First-principles data

Crystal	Symmetry	Case	Theory	Remark	Result	measured
tetragonal FeAl5 intermetallic	I4/mcm	-	r2SCAN, from the optical spectrum	-	ħω_p (Drude) 2.64 eV	-
orthorhombic vanadium fluoride V2F7	Imma	-	harmonic phonons (r2SCAN, with PBEsol+U's Born charges)	-	highest Γ-point phonon frequency without LO-TO splitting (r2SCAN) 773 cm⁻¹; wavenumber of the largest imaginary mode at the r²SCAN level (written as negative, 0 if absent) -233 cm⁻¹; r2SCAN wavenumber of the lowest Γ-point optical phonon (negative when imaginary) -14 cm⁻¹; maximum phonon frequency (r2SCAN) 821 cm⁻¹; r2SCAN frequency of the softest cell-doubling mode (imaginary shown as negative) -233 cm⁻¹	-
SiTe2	I-42d	(100) surface	r2SCAN+rVV10	may be polar	specific surface energy 0.6 J/m^2	-
cubic europium bromide EuBr2	Fm-3m	-	DFT-r2SCAN	-	density 5.22 g cm⁻³; energy above the convex hull of competing phases 22 meV atom⁻¹; cohesive energy per atom 3.92 eV per atom	EuBr2 (P4/n): density 5.44 g/cm³
trigonal Ag7Au2 intermetallic	P-31m	-	DFT-r2SCAN	-	heat of formation 0.0 eV per atom	-
tetragonal Ag2BeGeSe4	I-4	-	r2SCAN's bands fitted to HSE06's (with spin-orbit coupling)	-	SOC-included HSE06 gap of the input bands 1.63 eV	-
hexagonal scandium manganese tin germanide ScMn6Sn4Ge2	P6/mmm	-	r2SCAN+DMFT at 600 K with a fixed double counting	-	sensitivity of the electrical resistivity to a factor-of-ten decrease in the assumed scattering rate 1 %; S²σ (paramagnetic, DMFT, T = 600 K) 0.1 μW/(cm K²); electronic contribution to the thermal conductivity of the paramagnetic phase at 600 K (DMFT) 6.4 W/m-K	-
orthorhombic indium aluminum nitride In2AlN3	Cmc21	-	DFT-r2SCAN	-	phononic thermal conductivity κ_ph parallel to the crystallographic a axis at 300 K from the BTE at the r2SCAN level 44.94 W/m-K; r2SCAN lattice thermal conductivity κ_L in the b direction at 300 K from the phonon Boltzmann equation 50.91 W/m-K; c-axis lattice thermal conductivity at 300 K from the Boltzmann transport equation with r2SCAN 52.73 W/m-K; phonon MFP at 50% of cumulative κ_L at 300 K from the Boltzmann transport equation with r2SCAN 413.4 nm; average lattice thermal conductivity κ_L at 300 K without isotope scattering (Boltzmann transport equation, r2SCAN) 49.80 W/m-K; relative weight of four-phonon processes in the scattering of heat-conducting phonons at 300 K (r2SCAN Boltzmann transport) 4.2 %	-
monoclinic silver zinc indium sulfide Ag2ZnIn2S5	Cm	-	r2SCAN with the gap of HSE06, with independent particles	-	largest principal refractive index in the long-wavelength limit 2.48; Wemple–DiDomenico oscillator energy 4.8 eV	-
orthorhombic Li2Cu7Zn3 intermetallic	Fmmm	-	DFT-r2SCAN	-	magnetization M 0.0 μB per atom	-
hexagonal LaNi4Cu intermetallic	P-6m2	-	DFT-r2SCAN	-	compression modulus 141 GPa	-
cubic scandium aluminum oxide Sc3AlO	Pm-3m	pH: 7	a Pourbaix diagram (r2SCAN, with tabulated energies of ions and oxides)	-	Pourbaix decomposition energy at pH 7 and 1.23 V 5.77 eV per atom; mole fraction of constituent elements other than O and H leached or evolved as gas at 1.23 V, pH 7 0.00 %; V(O-containing solid products)/V(parent) at pH 7, E = 1.23 V 1.6	-
HfBeSi	P63/mmc	-	r2SCAN+rVV10, from the Fermi surface	-	mean free-carrier plasma frequency ω_pl 2.82 eV	-
tetragonal strontium titanium tantalum oxide Sr3TiTaO7	I4mm	-	DFT-r2SCAN	-	calculated bandgap energy 0.0 eV	-
monazite-type ThSiO4(011) surface	-	-	DFT-r2SCAN	-	IP 7.2 eV	-
weberite Ca2Sb2O7	-	-	DFT-HSE06	-	calculated bandgap energy 3.8 eV	band gap 3.6 eV (powder)
rhombohedral strontium copper arsenide SrCu4As2	R-3m	-	DFT-r2SCAN	-	current spin polarization (I_maj − I_min)/(I_maj + I_min) 0.00 %; ħω_p (minimum over directions) 2.58 eV; intraband plasma frequency maximised over crystal directions 2.88 eV; product of bulk resistivity and electron mean free path 35.0 10⁻¹⁶ Ω m²; ρλ along the best axis 32.8 10⁻¹⁶ Ω m²; worst-axis ρλ product 40.5 10⁻¹⁶ Ω m²	-
monoclinic MnAsO4	P21/c	-	r2SCAN+U	-	magnetization M 0.7 μB per atom	-
monoclinic Ag2CdSnSeS3	Pc	-	r2SCAN+rVV10	-	density 5.16 g cm⁻³; energy above the convex hull of competing phases 14 meV atom⁻¹; cohesive energy per atom 3.31 eV per atom	-
triclinic Ga2GeO5	P-1	temperature: 300	DFT-r2SCAN	-	c-axis lattice thermal conductivity at 300 K from the Boltzmann transport equation with r2SCAN 10.52 W/m-K	-
monoclinic tantalum chromium carbide Ta2Cr2C3	C2/m	-	DFT-r2SCAN	-	compression modulus 221 GPa	-
chalcopyrite CuAlSe2	I-42d	-	DFT-r2SCAN	-	phononic thermal conductivity κ_ph parallel to the crystallographic a axis at 300 K from the BTE at the r2SCAN level 5.55 W/m-K; r2SCAN lattice thermal conductivity κ_L in the b direction at 300 K from the phonon Boltzmann equation 5.55 W/m-K; c-axis lattice thermal conductivity at 300 K from the Boltzmann transport equation with r2SCAN 6.07 W/m-K; phonon MFP at 50% of cumulative κ_L at 300 K from the Boltzmann transport equation with r2SCAN 148.4 nm; average lattice thermal conductivity κ_L at 300 K without isotope scattering (Boltzmann transport equation, r2SCAN) 5.77 W/m-K; relative weight of four-phonon processes in the scattering of heat-conducting phonons at 300 K (r2SCAN Boltzmann transport) 14.8 %	-
IrAsS	Pca21	-	DFT-r2SCAN	-	LTC in the direction of easiest heat flow at 300 K from the phonon Boltzmann equation at the r2SCAN level 36.45 W/m-K	-
hexagonal LiSc5In3 intermetallic	P63/mcm	-	DFT-r2SCAN	-	V/N 23 Å³/atom	-